Calculated properties

NiTa2O6 (nickel tantalate) [P4_2/mnm]
functional: HSE06+D3
remark: D3 may have made this false
mean atomic volume: 11.1 Å³/atom
measured: volume 11.33 Å³/atom (diffraction)

PtPr [Pnma]
functional: HSEsol
mean atomic volume: 23.9 Å³/atom

chalcopyrite magnesium silicon phosphide
functional: PBE+D3
mean atomic volume: 20.4 Å³/atom
measured: volume 20.65 Å³/atom (diffraction)

α-lanthanum sulfide
functional: vdW-DF3-opt2
mean atomic volume: 24.6 Å³/atom
measured: volume 25.78 Å³/atom (diffraction)

double perovskite lanthanum magnesium titanate
functional: r2SCANh
mean atomic volume: 12.1 Å³/atom
measured: volume 12.10 Å³/atom (diffraction)

Bi3FeMo2O12 (bismuth iron molybdate) [C2/c]
functional: PBE
mean atomic volume: 14.4 Å³/atom

alpha-cadmium phosphide [P4_2/nmc]
functional: rev-vdW-DF2
mean atomic volume: 23.9 Å³/atom
measured: Cd3P2 (Pn-3m): volume 22.25 Å³/atom (diffraction)

A15 AuZr3
functional: BEEF-vdW
mean atomic volume: 21.2 Å³/atom
measured: volume 20.64 Å³/atom (diffraction)

TiRh [P4/mmm]
functional: rVV10
mean atomic volume: 15.2 Å³/atom
measured: volume 14.60 Å³/atom (diffraction)

HoB2 [P6/mmm]
functional: MACE-MPA-0 (a learned potential that was trained on PBE), at its own relaxed structure and not DFT's
mean atomic volume: 11.7 Å³/atom
measured: volume 11.85 Å³/atom (diffraction)

Yb3K6P5S20 [C2/c]
functional: revPBE
mean atomic volume: 31.7 Å³/atom

Cu3Bi6S10I [Pnma]
functional: revPBE+D3
mean atomic volume: 22.7 Å³/atom
measured: volume 23.98 Å³/atom (296 K, diffraction)

CdTmCsTe3 [Cmcm]
functional: vdW-DF3-opt2
mean atomic volume: 35.9 Å³/atom
measured: volume 36.54 Å³/atom (293 K, diffraction)

topaz-OH (Al2SiO6H2) [Pnma]
functional: MS2
mean atomic volume: 8.1 Å³/atom

GdNO5H2 [P2_1]
functional: PBEsol
mean atomic volume: 9.9 Å³/atom
measured: volume 10.11 Å³/atom (296 K, diffraction)

Ga4SnSe7 [Pc]
functional: r2SCAN
mean atomic volume: 27.1 Å³/atom
measured: volume 26.25 Å³/atom (293 K, diffraction)

BiMn2O5 [Pbam]
functional: HSE06+D3
mean atomic volume: 11.3 Å³/atom
measured: volume 11.59 Å³/atom (diffraction)

Tl2TeBr6 [P4/mnc]
functional: HSE06
mean atomic volume: 35.6 Å³/atom
measured: volume 33.10 Å³/atom (diffraction)

ZnSO4·7H2O [P2_12_12_1]
functional: BEEF-vdW
mean atomic volume: 9.5 Å³/atom

Al5Co2 [P6_3/mmc]
functional: r2SCAN0
mean atomic volume: 13.3 Å³/atom
measured: volume 13.67 Å³/atom (diffraction)

Na2O2 [P-62m]
functional: HSEsol
mean atomic volume: 11.9 Å³/atom
measured: volume 12.48 Å³/atom (diffraction)

YNaTe4O10 [P4_2/nbc]
functional: PBE
mean atomic volume: 17.7 Å³/atom
measured: volume 16.82 Å³/atom (298 K, diffraction)

green phase CuYb2BaO5
functional: r2SCAN+D4
mean atomic volume: 13.1 Å³/atom
measured: volume 13.28 Å³/atom (diffraction)

tetragonal CsPb2Br5 [I4/mcm]
functional: PBE0
mean atomic volume: 36.4 Å³/atom